First-principles data

Within MACE-MPA-0+D3(BJ) (machine-learned potential), S3 Sb2 in Pnma is found to have a volume of 24.0 Å³ per atom. When S3 Sb2 (Pnma) is measured, the volume is 24.38 Å³/atom (293 K, diffraction).
Within PET-OMat-S (machine-learned potential), the Mg-Ti-Ag-Tl compound MgTiAgTl in F-43m is found to have a longitudinal sound velocity vl (polycrystalline) of 3.557 km/s, a vt (polycrystal) of 1.711 km/s and a Debye characteristic temperature from elastic data of 212.2 K.
A two-dimensional crystal of nickel oxide NiO was studied in LDA, where its net spin moment equals 0.46 μ_B/atom.
the tantalum tungsten selenide TaWSe4 in P-6m2 (+1% uniaxial strain along [11-20]) was studied in PBE+D3(BJ), where its volume equals 20.7 Å³ per atom.
B1 In1 N2 in P-4m2 (+1.5% uniaxial strain along [110]) was studied in revTPSS, where its E(ε) − E(0) equals 1.140 meV per atom and its stress along the uniaxial loading direction (positive for tension) equals 2.815 GPa.
Within GGA-PBEsol, zincblende InP is found to have a Voigt–Reuss–Hill shear modulus of 32.36 GPa, a Young's modulus (Voigt–Reuss–Hill average) of 83.57 GPa, a stiffness matrix element C11 of 94.56 GPa, a stiffness matrix element C12 of 52.82 GPa and a stiffness matrix element C44 of 43.42 GPa. In the lab, InP (F-43m) shows a shear modulus of 36.5 GPa (zincblende, isotropic polycrystal average), a Young's modulus of 92 GPa (zincblende, single crystal, 300 K, any direction within (111) plane, derived from measured elastic constants, ultrasound velocity), a C11 of 102.2 GPa (single crystal, 298 K), a C12 of 57.6 GPa (cubic ZnS structure) and a C44 of 46 GPa.
Within GGA-PBE, the zirconium tungsten silicide ZrWSi2 in Pmmm is found to have a DOS near EF (about ±0.2 eV) of 0.552 states/eV per atom and an average band velocity magnitude at EF of 5.451 10⁵ m/s.
Within WC, a two-dimensional crystal of silver fluoride AgF is found to have a DOS near EF (about ±0.2 eV) of 0.503 states/eV per atom.
In2GaP3 in Imm2 (-0.8% uniaxial strain along [001]) was studied in r²SCAN, where its a-axis lattice constant equals 4.067 Å, its length of lattice vector b equals 12.22 Å, its lattice parameter c equals 5.724 Å, its density ρ equals 4.577 g/cm^3, its average nearest-neighbor distance equals 2.426 Å and its minimum distance from Ga to its nearest neighbors equals 2.359 Å.
Within GGA-PBE, NiAs-type BaO (-1% biaxial strain in the (0001) plane) is found to have an E(ε) − E(0) of 2.315 meV per atom and an average of the two in-plane principal stresses (tension taken as positive) of -1.601 GPa.
Within PET-OMat-S (machine-learned potential), the scandium indium aluminum nitride ScInAlN3 in P3m1 (remark: without LO-TO splitting) is found to have a top zone-centre optical mode of 664 1/cm.
Within LAK, 3C-SiC in F-43m is found to have a Poisson's ratio (Hill) of 0.137, a hardness (Vickers, empirical estimate) of 31.82 GPa, a longitudinal sound velocity vl (polycrystalline) of 12.51 km/s, a vt (polycrystal) of 8.117 km/s and a Debye characteristic temperature from elastic data of 1214 K. Experimentally, it has a Poisson's ratio of 0.17 (β), a Vickers hardness of 26 GPa (β), a longitudinal speed of sound of 11.2 km/s (cubic) and a Debye temperature of 1200 K (3C, quoted as acoustic-phonon Debye temperature, approximate). Experimentally, SiC (phase not stated) has a transverse speed of sound of 7.2 km/s (ceramic, armour-grade tile, density 3.155 g/cm3, ultrasonic).